{"compound": "LiTbMo2O8", "space_group": "#5", "method": "HSE06", "remark": "4f levels left out", "calculated minimum direct band gap [eV]": 4.63}
{"compound": "SrCa2MgSi2", "space_group": "Pmc21", "method": "r2SCAN+rVV10", "volume [Å^3/atom]": 26}
{"compound": "Na2TeO4", "space_group": "#55", "method": "r2SCAN", "calculated band-gap energy [eV]": 2.3}
{"compound": "RbPbBi", "space_group": "#44", "method": "r2SCAN+rVV10", "volume [Å^3/atom]": 37}
{"compound": "LiC2H", "space_group": "#11", "method": "derived from perturbation theory for the dielectric response (r2SCAN)", "in-plane birefringence Δn": 0.089}
{"compound": "Li2Pt3Al6", "space_group": "P-3m1", "method": "r2SCAN", "volume [Å^3/atom]": 15}
{"compound": "Cs3AlGe2O7", "space_group": "#15", "observed": "volume = 19.47 Å³/atom (diffraction)", "method": "r2SCAN+rVV10", "volume [Å^3/atom]": 19}
{"compound": "Na2CaAu3", "space_group": "#164", "method": "r2SCAN", "calculated band-gap energy [eV]": 0.0}
{"compound": "Li2PbMnF6", "space_group": "R3", "method": "a switching path (energies and Berry phases in r2SCAN+U)", "intrinsic ferroelectric switching field E_sw [MV/cm]": 83.2}
{"compound": "Ba7HfSn6O21", "space_group": "P4/mmm", "method": "HSE06", "formation energy [eV per atom]": -2.4}
{"compound": "Li2Be2AsP", "space_group": "#129", "system": "temperature: 300", "method": "r2SCAN", "lattice thermal conductivity along the most conductive direction at 300 K (BTE, r2SCAN) [W/mK]": 9.09, "r2SCAN phonon thermal conductivity κ_ph in the direction of poorest heat conduction at 300 K [W/mK]": 2.51, "κ_L,max/κ_L,min (r2SCAN, 300 K)": 3.6, "Tr(κ_L)/3 of the isotopically pure material at 300 K (BTE, r2SCAN functional) [W/mK]": 6.94, "r2SCAN BTE mode-averaged phonon linewidth normalized by frequency at 300 K [%]": 2.5, "proportion of κ_L due to wave-like phonon tunnelling at 300 K (Boltzmann equation, r2SCAN) [%]": 5}
{"compound": "LiZnVS4", "space_group": "#82", "method": "r2SCAN+rVV10", "volume [Å^3/atom]": 22}
{"compound": "Nb2Pd", "space_group": "Fmmm", "method": "r2SCAN+rVV10", "formation energy [eV per atom]": -0.2}
{"compound": "Pa3Ir", "space_group": "I-42m", "method": "r2SCAN, from the Fermi surface", "average unscreened plasma frequency [eV]": 2.05}
{"compound": "Sc4S5", "space_group": "#87", "method": "r2SCAN", "net magnetic moment μ [μB per atom]": 0.0}
{"compound": "Cd3S2Br2", "space_group": "#166", "method": "HSE06+D3", "formation energy [eV per atom]": -0.8}
{"compound": "Cs2Mo3Te3", "space_group": "#187", "method": "r2SCAN+rVV10", "largest intraband plasma frequency [eV]": 3.34, "plasma frequency ratio (largest/intermediate)": 7.7}
{"compound": "CsPbF3", "space_group": "Amm2", "method": "HSE06", "calculated band-gap energy [eV]": 4.4}
{"compound": "L12 AgAu3", "space_group": "#221", "method": "linear response in PBEsol", "electron-phonon coupling constant": 0.16}
{"compound": "TiPtB", "space_group": "#63", "method": "the learned potential PET-MAD, at its own relaxed structure and not DFT's", "volume after relaxation with a machine learning potential [Å^3/atom]": 12.09, "MLIP formation energy (MLIP-relaxed structures) [eV per atom]": -0.953, "energy relative to competing phases from a machine-learning potential at its own optimized geometries [meV/atom]": 100}
{"compound": "Tb4N2Se3", "space_group": "#12", "method": "r2SCAN+rVV10", "remark": "4f moments left out", "net magnetic moment μ [μB per atom]": 0.0}
{"compound": "CaBi2Br2", "space_group": "#166", "method": "r2SCAN+rVV10", "energy separation between the highest and second-highest valence bands at the VBM k-point [eV]": 0.00, "minimum interband spacing to the next-higher band over near-edge electron states [eV]": 1.51, "minimum splitting between the top two valence bands near the VBM [eV]": 0.00, "mean effective mass m* of the heavier charge carrier [mₑ]": 0.37}
{"compound": "Hf3GeO8", "space_group": "#1", "method": "r2SCAN", "volumetric mass density [g cm⁻³]": 9.17, "energy relative to competing phases [meV/atom]": 53, "cohesive energy E_c [eV per atom]": 7.07}
{"compound": "PmTiSbO6", "space_group": "#149", "method": "PBEsol, at 300 K with vibrations", "vibrationally corrected PBEsol equilibrium volume at 300 K [Å^3/atom]": 13.12}